Calculated properties

Ag2Cu4Al (space group R3m, no. 160) was studied in r2SCAN meta-GGA, where its atomic volume equals 13.8 Å³/atom.

Within HSE06 hybrid DFT, AuBiO2 (space group P6_3/mmc, no. 194) (remark: doubtful: it includes the strain energy of another functional's geometry) is found to have a formation enthalpy of -0.64 eV atom⁻¹.

Within HSE12, ordered In0.8Ga0.2N (space group I-4, no. 82) is found to have a calculated energy band gap of 1.26 eV. Experimentally, In0.8Ga0.2N (alloy, P63mc) has a band gap of 0.98 eV (film, 10 K, photoluminescence).

C3Br3N3 (space group C2/c) was studied in r2SCAN50+SOC, where its calculated energy band gap equals 7.43 eV.

Ru3GaC (space group Pm-3m, no. 221) was studied in SOGGA, where its D(E) averaged from about 0.2 eV below to about 0.2 eV above EF equals 1.005 states/eV per atom, its Hill shear modulus equals 141.4 GPa, its isotropic Young's modulus in the Voigt–Reuss–Hill (VRH) scheme equals 364.1 GPa, its c11 equals 564.4 GPa, its c12 equals 146.1 GPa and its c44 equals 108.3 GPa.

Within AM05, Ni2Al3 (space group I4/mmm, no. 139) is found to have a D(E) averaged from about 0.2 eV below to about 0.2 eV above EF of 0.267 states/eV per atom.

Within RPA@r2SCAN, TiMnCoSn (space group F-43m, no. 216) is found to have a formation enthalpy of -0.28 eV atom⁻¹.

Within SevenNet-0 (machine-learned potential), Ti2GaC MAX phase (space group P6_3/mmc, no. 194) (ε_biax = +3% in the (11-20) plane, all other strains zero) is found to have a strain-induced change in total energy of 23.74 meV atom⁻¹ and a ⟨σ∥⟩ (tension positive) of 8.497 GPa.